We ran LDA on Tl2CO (P3m1) (on the lattice of In2CO) and found that its density of states within about 0.2 eV of the Fermi level is 0.184 states/eV per atom and its mean Fermi velocity is 5.764 10⁵ m/s.
We ran LAK on PbVN2 (R-3m) (at 12 GPa) and found that its density of states within about 0.2 eV of the Fermi level is 0.343 states/eV per atom and its mean Fermi velocity is 4.400 10⁵ m/s.
We ran PBEsol on cubic Co4 Nb1 Ti1 (F4̄3m) and found that its density of states within about 0.2 eV of the Fermi level is 1.393 states/eV per atom, its spin polarisation near the Fermi level is -7.12 % and its largest spin moment on one atom is 0.364 μB.
When RhCu3 (Cmmm) (-0.75% biaxial strain in the (001) plane) is calculated with LDA, the density of states within about 0.2 eV of the Fermi level is 0.709 states/eV per atom and the mean Fermi velocity is 3.947 10⁵ m/s.
When hexagonal Al2 Cu1 Hg1 O4 (P6̄m2) is calculated with PBE, the density of states within about 0.2 eV of the Fermi level is 0.229 states/eV per atom, the spin polarisation near the Fermi level is -39.18 % and the largest spin moment on one atom is 0.213 μB.
We ran WC on hexagonal Ru3 Si2 (P6̄m2) and found that its density of states within about 0.2 eV of the Fermi level is 1.012 states/eV per atom.
We ran optB88-vdW on tetragonal Mo₂B (I4/mcm) (+2% biaxial strain in the (001) plane) and found that its density of states within about 0.2 eV of the Fermi level is 0.786 states/eV per atom.
We ran revTPSS on Pt4AgZnIn2 (P4/mmm) and found that its density of states within about 0.2 eV of the Fermi level is 0.227 states/eV per atom.
When hexagonal Au2 Ge1 (P6₃/mmc) is calculated with PBEsol, the density of states within about 0.2 eV of the Fermi level is 0.285 states/eV per atom.
When trigonal ordered Si₀.₅Sn₀.₅ (P3m1) (+3% biaxial strain in the (0001) plane) is calculated with WC, the density of states within about 0.2 eV of the Fermi level is 0.145 states/eV per atom.
We ran PBE+U on rutile NbO₂ (P4₂/mnm) and found that its density of states within about 0.2 eV of the Fermi level is 0.505 states/eV per atom.
When bcc Fe (Im3̄m) is calculated with PBE, the density of states within about 0.2 eV of the Fermi level is 0.966 states/eV per atom, the mean Fermi velocity is 3.999 10⁵ m/s, the spin polarisation near the Fermi level is 46.27 %, the shear modulus (Hill average) is 84.30 GPa, the Young's modulus (Hill average) is 221.4 GPa and the elastic constant C11 is 287.2 GPa. As measured, it has a shear modulus of 80 GPa (α, 298 K), a Young's modulus of 212 GPa (polycrystal, 293 K, flexural resonance) and a C11 of 230 GPa (single crystal, 300 K).